Simulation summary

formula & symmetry & system & functional & remark & result & experiment \\
\hline
Zr2Ge & - & (100) film, about 10 Å thick, with Hf for the outermost Zr & DFT (LDA) & - & average DOS within approximately ±0.2 eV of the Fermi level 1.108 states/eV per atom & - \\
FePt4Pd & P4/mmm & (101) surface, 10.6 Å film & DFT-PBEsol & - & average DOS within approximately ±0.2 eV of the Fermi level 1.299 states/eV per atom; spin polarization P close to the Fermi level 4.30 %; maximum site-projected spin moment 3.133 Bohr magnetons & - \\
SrMg2CrN4(110) & Pmn21 & film 8.8 angstroms in thickness & DFT-HSE06 & - & surface energy σ 1.0 J m⁻² & - \\
HfZrCS & P-3m1 & neutral carbon self-interstitial (C_i), 32-atom simulation cell, with respect to the elemental phases & DFT-r2SCAN & - & E_form 2.9 eV & - \\
Zr4N3 & I4/mmm & - & DFT-r2SCAN & - & heat of formation -1.7 eV/atom & - \\
Al2B4AsP3Sb2 & Cm & - & DFT-r2SCAN & doubtful & average electron effective mass 0.46 m0 & - \\
Sr5Sn2(001) & C2/c & film 12.6 angstroms in thickness & BEEF-vdW & - & WF 3.2 eV & - \\
Sr2Ni3 & P-3m1 & (10-10) surface, 3.5 Å film & PBEsol+SOC & - & average DOS within approximately ±0.2 eV of the Fermi level 1.107 states/eV per atom; maximum site-projected spin moment 0.468 Bohr magnetons; maximum absolute local orbital moment 0.045 Bohr magnetons & - \\
Ti3Ta4SiC4 & P3m1 & neutral titanium vacancy (VTi) (site 2 of 3), periodic cell with 48 atoms & DFT-r2SCAN & - & mean radial shift ⟨Δr⟩ of the defect's first neighbours (negative if inward) 0.035 Å; maximum host-atom displacement 0.105 Å & - \\
Hf2Ti4In2C(101) & I4/mmm & film 4.9 angstroms in thickness & DFT-PBEsol & - & average DOS within approximately ±0.2 eV of the Fermi level 1.392 states/eV per atom & - \\
BaCuZn2(11-20) & R-3m & film 4.3 angstroms in thickness & DFT-HSE06 & - & computed band gap 0.0 eV & - \\
Ag4In5(100) & C2/m & film 15.0 angstroms in thickness & DFT-PBEsol & - & WF 4.2 eV & - \\
Hf3NiGe2(100) & Pnma & film 15.9 angstroms in thickness & HSEsol & - & computed band gap 0.0 eV & - \\
PuRu2Si2 & I4/mmm & - & PET-OMat-S (machine-learned potential) & - & volume 17 A^3/atom & - \\
Ru2CoCuAl4 & - & slab cut parallel to the (110) plane, thickness ≈ 8 Å, Ir substituted for the outermost Al & DFT (LDA) & - & computed band gap 0.0 eV & - \\
SrB$_{2}$PtO$_{6}$ & R$\bar{3}$, No. 148 & zinc at the boron position, 1 in 8 & DFT-HSE06 & - & computed widest band gap in the vicinity of the Fermi level 3.123 eV; computed E_gap (HOMO-LUMO) 0.000 eV; net spin magnetic moment per cell 1 Bohr magnetons; maximum site-projected spin moment 0.192 Bohr magnetons & - \\
YRh2Sn & I4/mmm & In substituting for Sn, 1 in 8 & PET-OMAD-S (machine-learned potential) & - & substitution energy 0.2 eV & - \\
SrTl & Pm-3m & - & DFT-r2SCAN & - & volume 34 A^3/atom & volume = 32.58 Å³/atom (diffraction) \\
Nb4Cu3 & Cmmm & - & WC & - & average DOS within approximately ±0.4 eV of the Fermi level 0.911 states/eV per atom & - \\
Ba3Hf3As2P4 & P-1 & - & PET-OMat-S (machine-learned potential) & - & volume 25 A^3/atom & - \\
LaCoC & P42/mmc & neutral carbon self-interstitial (C_i), 24-atom simulation cell, with respect to the elemental phases & DFT-r2SCAN & - & E_form 0.3 eV & - \\
Sc4BiAsSe2 & P2/m & P substituting for Se (site 2 of 2), 1 in 8 & DFT (LDA) & - & average DOS within approximately ±0.4 eV of the Fermi level 0.446 states/eV per atom & - \\
alpha-cristobalite GeO2 & - & substitutional cobalt on the germanium site (CoGe), substituted fraction x = 1/8 & r2SCAN+rVV10 & - & substitution energy 3.5 eV & - \\
Pd2AuAgSn4 & P2/m & neutral palladium vacancy (VPd) (next to 2 Ag and 6 Sn), periodic cell with 32 atoms & DFT-PBEsol & - & average DOS within approximately ±0.4 eV of the Fermi level 0.394 states/eV per atom & - \\